crystal  space group  functional  total magnetic moment per atom [μB per atom]  experimental value
Mg2HfCo4B4  I4/mmm, #139  r²SCAN  0.0  -
Cu2MnAl Heusler alloy  -  r²SCAN  0.9  saturation moment per atom = 0.95 μB (moment per Mn)